Simulation summary

## BaLaMgTaO6 (space group C2/m)
HSE06 results
computed band gap Eg: 5.66 eV

## V2ScAgTe4 (space group P2/m)
HSE06 results
computed band gap Eg: 1.05 eV

## Ga2ZnGeN4 (space group Pmc2_1)
G0W0 with spin-orbit coupling results
computed band gap Eg: 3.29 eV
observed: Ga2ZnGeN4 (alloy, P63mc): band gap = 3.02 eV

## Ra3La(BO3)3 (space group R-3)
r2SCAN results
computed band gap Eg: 4.69 eV

## AlLuTeO6 (space group P312)
HSE06 results
computed band gap Eg: 5.50 eV

## CaNa3B6C6 (space group P312)
r2SCAN results
computed band gap Eg: 0.00 eV

## InCs3Sb2 (space group Immm)
HSE06 results
computed band gap Eg: 1.28 eV

## NaMo2O4 (space group P-1)
r2SCAN+U results
computed band gap Eg: 1.31 eV

## sodium iodate (space group Pnma)
DD-RSH-CAM with spin-orbit coupling results
computed band gap Eg: 6.85 eV

## ZnCdS2 (space group P-4m2)
HSE06 results
computed band gap Eg: 2.54 eV

## V3BiLa2O12 (space group P-1)
r2SCAN results
computed band gap Eg: 2.85 eV

## xenon dihydride (space group I4/mmm)
r2SCAN+rVV10 results
computed band gap Eg: 7.74 eV

## Ga2Mn6Na3As6Te2 (space group P-3m1)
r2SCAN results
computed band gap Eg: 0.00 eV

## GaInSe2 (space group P6_3mc)
HSE06+D3 results
computed band gap Eg: 1.29 eV

## Nb3ZrN3 (space group Pm-3m)
PBEsol results
computed band gap Eg: 0.00 eV

## BN (space group P63/mmc)
HSE06 results
computed band gap Eg: 4.76 eV
observed: band gap = 6.4 eV (hexagonal, approximate)

## thallium(I) orthovanadate (space group P6_3)
r2SCAN+rVV10 results
computed band gap Eg: 2.77 eV

## B8 barium oxide
HSE06 results
computed band gap Eg: 3.80 eV
observed: BaO (rocksalt, Fm-3m): band gap = 4.0 eV

## beta-gallium oxyhydroxide
HSE06 results
computed band gap Eg: 5.30 eV
observed: GaO(OH) (Pnma): band gap = 5.27 eV (film)

## GaVO4 (space group P-1)
r2SCAN+U results
computed band gap Eg: 2.29 eV

## Ge2SeS (space group Pmc2_1)
HSE06 results
computed band gap Eg: 1.38 eV
observed: Ge2SeS (alloy, Pnma): band gap = 1.28 eV (optical absorption)

## RbNbO3 (space group P4mm)
DD-RSH-CAM with spin-orbit coupling results
computed band gap Eg: 4.61 eV

## Ge2SiAs (space group R-3m)
HSE06 results
computed band gap Eg: 0.55 eV

## Ba2YBiO6 (space group C2/m)
r2SCAN results
computed band gap Eg: 2.69 eV

## AlCo3O6 (space group Pc)
r2SCAN results
computed band gap Eg: 1.40 eV

## Cu10Mn3S8 (space group Cc)
r2SCAN results
computed band gap Eg: 0.97 eV

## In5CuTe8 (space group I-4m2)
HSE06 results
computed band gap Eg: 0.94 eV
observed: In5CuTe8 (alloy, I-42m): band gap = 0.94 eV (UV-vis absorption)

## bixbyite indium oxide (space group Ia-3)
an optimally tuned hybrid with spin-orbit coupling results
computed band gap Eg: 3.12 eV
observed: band gap = 2.6 eV

## Ga6TeSe4S4 (space group Pmmn)
HSE06+D3 results
computed band gap Eg: 1.41 eV

## TiGeO4 (space group Cmmm)
DD-r2SCANH with spin-orbit coupling results
computed band gap Eg: 3.39 eV

## NdCsO2 (space group P6_3/mmc)
r2SCAN+rVV10 results
remark: 4f levels left out
computed band gap Eg: 3.33 eV

## K2Sr6Cd7Ge39 (space group R3)
HSE06 results
computed band gap Eg: 0.51 eV